Calculations on O₆PbRh₂Tl₂ [C2/m, No. 12] with DFT (r2SCAN) yield a cell volume per atom of 15.5 Å³/atom.
With DFT (r2SCAN), we obtain for Li2Ba3PaO6 [P-3m1] a cell volume per atom of 18.9 Å³/atom.
With DFT (r2SCAN), we obtain for NbNiRu [Amm2] a cell volume per atom of 13.9 Å³/atom.
Calculations on BiNaPo₂ [R3̄m, No. 166] with r²SCAN+rVV10 yield a cell volume per atom of 34.6 Å³/atom.
Calculations on C₁₀H₁₄NO₅P [P2₁, No. 4] with r²SCAN+rVV10 yield a cell volume per atom of 9.1 Å³/atom.
Calculations on As₃Pd₂Sr₃ [Cmcm, No. 63] with r²SCAN+rVV10 yield a cell volume per atom of 24.3 Å³/atom.
With DFT (r2SCAN), we obtain for AuCr₄GaS₈ [F4̄3m, No. 216] a cell volume per atom of 18.2 Å³/atom.
Calculations on Se₅SnY₆ [C2/m, No. 12] with r²SCAN+rVV10 yield a cell volume per atom of 24.7 Å³/atom.
Calculations on AuCuSb₂ [Amm2, No. 38] with DFT (r2SCAN) yield a cell volume per atom of 23.2 Å³/atom.
Calculations on CuFe₂O₁₂V₃ [P1̄, No. 2] with r²SCAN+U yield a cell volume per atom of 12.9 Å³/atom.
With r²SCAN+U, we obtain for AlFeO₄ [I4₁md, No. 109] a cell volume per atom of 9.0 Å³/atom.
Calculations on O₄WZn [P2₁/c, No. 14] with DFT (r2SCAN) yield a cell volume per atom of 11.1 Å³/atom. When O4WZn (P2/c) is measured, the volume is 11.03 Å³/atom (diffraction).
With DFT (r2SCAN), we obtain for V2Co2Au [P4/mbm] a cell volume per atom of 12.8 Å³/atom.
Calculations on Mg₄Pt₅Y [P4/mmm, No. 123] with DFT (r2SCAN) yield a cell volume per atom of 16.8 Å³/atom.
Calculations on Bi₄PaPrSr₂ [P2/m, No. 10] with r²SCAN+rVV10 yield a cell volume per atom of 35.7 Å³/atom.
With r²SCAN+rVV10, we obtain for PaTl3Po4 [Cmmm] a cell volume per atom of 37.8 Å³/atom.
Calculations on PdZn₃ [I4/mmm, No. 139] with DFT (r2SCAN) yield a cell volume per atom of 13.9 Å³/atom.
Calculations on Ca3Mg2Au3 [P63/mcm] with DFT (r2SCAN) yield a cell volume per atom of 23.9 Å³/atom.
Calculations on F₄NaV [P2₁/c, No. 14] with r²SCAN+U yield a cell volume per atom of 12.8 Å³/atom.
With r²SCAN+rVV10, we obtain for Cs3BeCl5 [I4/mcm] a cell volume per atom of 31.6 Å³/atom.
With DFT (r2SCAN), we obtain for Ga₈Ni₃Zr₃ [C2/m, No. 12] a cell volume per atom of 15.5 Å³/atom.
With r²SCAN+rVV10, we obtain for ordered La₄Sb₁.₅As₁.₅ [C2, No. 5] a cell volume per atom of 30.1 Å³/atom.
With DFT (r2SCAN), we obtain for Ag₂Ba₈PdRh [P2/m, No. 10] a cell volume per atom of 47.2 Å³/atom.
With DFT (r2SCAN), we obtain for Ba₂Ge₃Pt₄Sb [P4̄m2, No. 115] a cell volume per atom of 21.8 Å³/atom.
Calculations on ordered FeIr₂Ga₀.₅Al₀.₅ [P4/mmm, No. 123] with DFT (r2SCAN) yield a cell volume per atom of 13.6 Å³/atom.
With r²SCAN+rVV10, we obtain for ordered K₀.₅Li₀.₅SbSe₂ [Cmcm, No. 63] a cell volume per atom of 26.1 Å³/atom.
Calculations on AgAsCsSe₃ [C2/m, No. 12] with r²SCAN+rVV10 yield a cell volume per atom of 30.3 Å³/atom.
Calculations on Hf [Cmcm, No. 63] with DFT (r2SCAN) yield a cell volume per atom of 22.2 Å³/atom. Measurements on Hf (P63/mmc) find a volume of 22.38 Å³/atom (diffraction).
Calculations on Ag₈Cu₂In [C2/m, No. 12] with DFT (r2SCAN) yield a cell volume per atom of 16.7 Å³/atom.
With DFT (r2SCAN), we obtain for Al₄Au₃Ba₂In [P4̄m2, No. 115] a cell volume per atom of 23.4 Å³/atom.
Calculations on CCoEr [P4₂/mmc, No. 131] with DFT (r2SCAN) yield a cell volume per atom of 14.8 Å³/atom.
Calculations on AgF₆LiRb₂ [Fm3̄m, No. 225] with DFT (r2SCAN) yield a cell volume per atom of 14.5 Å³/atom.